Ba1 O8 Se2 Zn1 (R-3, #148), at 300 K by r2SCAN => phononic part of the thermal conductivity 2.0 W m⁻¹ K⁻¹, k_L (no isotope scattering) 2.0 W m⁻¹ K⁻¹, lattice thermal conductivity at a grain size of 100 nm 1.7 W m⁻¹ K⁻¹, thermal diffusivity α (lattice only) 0.88 mm²/s, C_V per unit volume 2.25 MJ/(m³ K), heat-capacity-weighted phonon–phonon linewidth in per cent of frequency 3.3
Hg2Ge2AsP3 (C2), at 300 K by r2SCAN => phononic part of the thermal conductivity 1.9 W m⁻¹ K⁻¹, k_L (no isotope scattering) 2.0 W m⁻¹ K⁻¹, lattice thermal conductivity at a grain size of 100 nm 1.1 W m⁻¹ K⁻¹, thermal diffusivity α (lattice only) 1.2 mm²/s, C_V per unit volume 1.63 MJ/(m³ K), heat-capacity-weighted phonon–phonon linewidth in per cent of frequency 1.5
potassium tritelluride (K2Te3) (Pnma, #62), at 300 K by r²SCAN+rVV10 => lattice thermal conductivity κ_L in the a direction 0.56 W m⁻¹ K⁻¹, lattice thermal conductivity along the b axis 0.52 W m⁻¹ K⁻¹, lattice part of the thermal conductivity along c 0.53 W m⁻¹ K⁻¹
α-iron(III) fluoride, at 300 K by r²SCAN+U => lattice thermal conductivity κ_L in the a direction 5.6 W m⁻¹ K⁻¹, lattice thermal conductivity along the b axis 5.6 W m⁻¹ K⁻¹, lattice part of the thermal conductivity along c 8.3 W m⁻¹ K⁻¹
lithium cadmium borate (LiCdBO3) (P-1, #2), at 300 K by r2SCAN => lattice thermal conductivity κ_L in the a direction 6.0 W m⁻¹ K⁻¹, lattice thermal conductivity along the b axis 7.1 W m⁻¹ K⁻¹, lattice part of the thermal conductivity along c 5.3 W m⁻¹ K⁻¹
α-tin monosulfide, at 300 K by r²SCAN+rVV10 => lattice thermal conductivity κ_L in the a direction 1.4 W m⁻¹ K⁻¹, lattice thermal conductivity along the b axis 4.2 W m⁻¹ K⁻¹, lattice part of the thermal conductivity along c 1.8 W m⁻¹ K⁻¹; vs experiment: thermal conductivity 3.03 W/(m K) (single crystal, 298 K, lattice part, before Se alloying), thermal conductivity 2.42 W/(m K) (single crystal, 300 K, light flash and DSC)
Bi1 La3 O3 (C2/m, #12), at 600 K by r2SCAN => lattice thermal conductivity κ_L in the a direction 1.0 W m⁻¹ K⁻¹, lattice thermal conductivity along the b axis 1.7 W m⁻¹ K⁻¹, lattice part of the thermal conductivity along c 0.95 W m⁻¹ K⁻¹
Bi1 In2 Se4 (Imma, #74), at 300 K by r²SCAN+rVV10 (remark: metallic, and in good metals electrons carry most of the heat; the lattice part leaves out scattering by electrons, so may be too high) => phononic part of the thermal conductivity 0.74 W m⁻¹ K⁻¹, k_L (no isotope scattering) 0.74 W m⁻¹ K⁻¹, lattice thermal conductivity at a grain size of 100 nm 0.63 W m⁻¹ K⁻¹, thermal diffusivity α (lattice only) 0.53 mm²/s, C_V per unit volume 1.39 MJ/(m³ K), heat-capacity-weighted phonon–phonon linewidth in per cent of frequency 6.7
Cs4 H10 Mg3 (Cmce, #64), at 300 K by r2SCAN => lattice thermal conductivity κ_L in the a direction 2.8 W m⁻¹ K⁻¹, lattice thermal conductivity along the b axis 1.6 W m⁻¹ K⁻¹, lattice part of the thermal conductivity along c 1.4 W m⁻¹ K⁻¹
cristobalite-type boron phosphate (I-4, #82), at 300 K by r2SCAN => lattice thermal conductivity κ_L in the a direction 55 W m⁻¹ K⁻¹, lattice thermal conductivity along the b axis 55 W m⁻¹ K⁻¹, lattice part of the thermal conductivity along c 48 W m⁻¹ K⁻¹
Ge2 O7 V2 (C2/c, #15), at 300 K by r²SCAN+U => lattice thermal conductivity κ_L in the a direction 5.1 W m⁻¹ K⁻¹, lattice thermal conductivity along the b axis 5.8 W m⁻¹ K⁻¹, lattice part of the thermal conductivity along c 6.1 W m⁻¹ K⁻¹
F4 Ni1 Zn1 (Cmmm, #65), at 300 K by r²SCAN+U => phononic part of the thermal conductivity 11 W m⁻¹ K⁻¹, k_L (no isotope scattering) 11 W m⁻¹ K⁻¹, lattice thermal conductivity at a grain size of 100 nm 8.2 W m⁻¹ K⁻¹, thermal diffusivity α (lattice only) 3.4 mm²/s, C_V per unit volume 3.11 MJ/(m³ K), heat-capacity-weighted phonon–phonon linewidth in per cent of frequency 2.1
ZnInAsSe (R3m), at 600 K by r²SCAN+rVV10 => lattice thermal conductivity κ_L in the a direction 4.2 W m⁻¹ K⁻¹, lattice thermal conductivity along the b axis 4.2 W m⁻¹ K⁻¹, lattice part of the thermal conductivity along c 4.5 W m⁻¹ K⁻¹
La2 O4 Pd1 (P4/ncc, #130), at 300 K by r2SCAN => lattice thermal conductivity κ_L in the a direction 7.3 W m⁻¹ K⁻¹, lattice thermal conductivity along the b axis 7.3 W m⁻¹ K⁻¹, lattice part of the thermal conductivity along c 7.3 W m⁻¹ K⁻¹
K1 Sb1 Sn1 (P63mc, #186), at 300 K by r²SCAN+rVV10 => lattice thermal conductivity κ_L in the a direction 2.7 W m⁻¹ K⁻¹, lattice thermal conductivity along the b axis 2.7 W m⁻¹ K⁻¹, lattice part of the thermal conductivity along c 1.6 W m⁻¹ K⁻¹
Al1 Cr3 Mg2 S8 (R-3m, #166), at 600 K by r2SCAN => phononic part of the thermal conductivity 8.3 W m⁻¹ K⁻¹, k_L (no isotope scattering) 8.4 W m⁻¹ K⁻¹, lattice thermal conductivity at a grain size of 100 nm 5.0 W m⁻¹ K⁻¹, thermal diffusivity α (lattice only) 3.9 mm²/s, C_V per unit volume 2.12 MJ/(m³ K), heat-capacity-weighted phonon–phonon linewidth in per cent of frequency 1.4
Na6 O6 W1 (R-3, #148), at 600 K by r2SCAN => lattice thermal conductivity κ_L in the a direction 2.1 W m⁻¹ K⁻¹, lattice thermal conductivity along the b axis 2.1 W m⁻¹ K⁻¹, lattice part of the thermal conductivity along c 1.6 W m⁻¹ K⁻¹
cuprous oxide (Cu2O) (I41/amd, #141), at 300 K by r2SCAN => phononic part of the thermal conductivity 2.5 W m⁻¹ K⁻¹, k_L (no isotope scattering) 2.5 W m⁻¹ K⁻¹, lattice thermal conductivity at a grain size of 100 nm 2.3 W m⁻¹ K⁻¹, thermal diffusivity α (lattice only) 0.83 mm²/s, C_V per unit volume 3.06 MJ/(m³ K), heat-capacity-weighted phonon–phonon linewidth in per cent of frequency 7.6; vs experiment: Cu2O (Pn-3m): thermal conductivity 0.0544 W/(cm K) (296.6 K, 99.9% pure, crystals with polycrystalline interface)
RbBa4Sb3O (I4/mcm), at 600 K by r²SCAN+rVV10 => phononic part of the thermal conductivity 0.59 W m⁻¹ K⁻¹, k_L (no isotope scattering) 0.59 W m⁻¹ K⁻¹, lattice thermal conductivity at a grain size of 100 nm 0.51 W m⁻¹ K⁻¹, thermal diffusivity α (lattice only) 0.52 mm²/s, C_V per unit volume 1.12 MJ/(m³ K), heat-capacity-weighted phonon–phonon linewidth in per cent of frequency 4.4
Ag3 Mg2 O6 Pt1 (C2/m, #12), at 600 K by r2SCAN (remark: metallic, and in good metals electrons carry most of the heat; the lattice part leaves out scattering by electrons, so may be too high) => lattice thermal conductivity κ_L in the a direction 5.2 W m⁻¹ K⁻¹, lattice thermal conductivity along the b axis 5.0 W m⁻¹ K⁻¹, lattice part of the thermal conductivity along c 10 W m⁻¹ K⁻¹
indium niobate (InNbO4) (Pnc2, #30), at 300 K by r2SCAN => phononic part of the thermal conductivity 8.7 W m⁻¹ K⁻¹, k_L (no isotope scattering) 8.7 W m⁻¹ K⁻¹, lattice thermal conductivity at a grain size of 100 nm 5.5 W m⁻¹ K⁻¹, thermal diffusivity α (lattice only) 3.4 mm²/s, C_V per unit volume 2.60 MJ/(m³ K), heat-capacity-weighted phonon–phonon linewidth in per cent of frequency 1.7
Mg1 O3 Sn2 (Pnma, #62), at 300 K by r2SCAN => phononic part of the thermal conductivity 4.0 W m⁻¹ K⁻¹, k_L (no isotope scattering) 4.1 W m⁻¹ K⁻¹, lattice thermal conductivity at a grain size of 100 nm 2.8 W m⁻¹ K⁻¹, thermal diffusivity α (lattice only) 1.8 mm²/s, C_V per unit volume 2.18 MJ/(m³ K), heat-capacity-weighted phonon–phonon linewidth in per cent of frequency 3.0
As1 Mn1 O6 Zn1 (P-31c, #163), at 600 K by r²SCAN+U (remark: metallic, and in good metals electrons carry most of the heat; the lattice part leaves out scattering by electrons, so may be too high) => phononic part of the thermal conductivity 2.8 W m⁻¹ K⁻¹, k_L (no isotope scattering) 2.8 W m⁻¹ K⁻¹, lattice thermal conductivity at a grain size of 100 nm 2.4 W m⁻¹ K⁻¹, thermal diffusivity α (lattice only) 0.73 mm²/s, C_V per unit volume 3.84 MJ/(m³ K), heat-capacity-weighted phonon–phonon linewidth in per cent of frequency 5.0
PbGaO(BO3) (Pnma), at 600 K by r2SCAN => phononic part of the thermal conductivity 1.8 W m⁻¹ K⁻¹, k_L (no isotope scattering) 1.8 W m⁻¹ K⁻¹, lattice thermal conductivity at a grain size of 100 nm 1.6 W m⁻¹ K⁻¹, thermal diffusivity α (lattice only) 0.61 mm²/s, C_V per unit volume 2.95 MJ/(m³ K), heat-capacity-weighted phonon–phonon linewidth in per cent of frequency 5.3